First-principles data

CrB3Se6 [No. 176]
functional: r²SCAN
computed energy gap: 1.37 eV

MgFe2Se4 [No. 82]
functional: r2SCAN+rVV10
computed energy gap: 0.95 eV

Cs2CuAuBr6 [I4/mmm]
functional: r2SCAN+rVV10
computed energy gap: 0.43 eV

LiThFeH5 [No. 115]
functional: HSE
computed energy gap: 0.97 eV

RhGe3P3 [No. 8], start: r²SCAN
functional: GW (G₀W₀@r2SCAN)
computed energy gap: 1.34 eV

BPS4 [No. 23], start: r²SCAN
functional: GW (G₀W₀@r2SCAN)
computed energy gap: 3.91 eV
experimental value: BPS4 (alloy, Ibam): band gap 3.3 eV (UV-vis-NIR spectroscopy)

2H-NbS2 [No. 194]
functional: r²SCAN
computed energy gap: 0.00 eV
experimental value: band gap 0 eV (a metal, no gap)

Ba2LaBiO6 [No. 87]
functional: HSE
computed energy gap: 3.52 eV
experimental value: Ba2LaBiO6 (phase not stated): optical gap 1.77 eV (powder, diffuse reflectance)

Y7ScO12 [No. 205]
functional: HSE
computed energy gap: 5.44 eV

MgHfF6 [No. 225]
functional: HSE
computed energy gap: 9.73 eV

CsNaBa2U2O9 [No. 164]
functional: HSE
computed energy gap: 3.77 eV

ReTeS [No. 216]
functional: r2SCAN+rVV10
computed energy gap: 0.27 eV

CsTl3Te4 [No. 97]
functional: HSE
computed energy gap: 1.18 eV

Na2S [No. 194]
functional: HSE
computed energy gap: 2.80 eV

CuTe2Cl [No. 4]
functional: HSE
computed energy gap: 1.68 eV
experimental value: CuTe2Cl (P21/c): optical gap 1.2 eV (single crystal, 298 K, spectral reflectance)

KCdCrO3 [P3m1]
functional: HSE
computed energy gap: 3.21 eV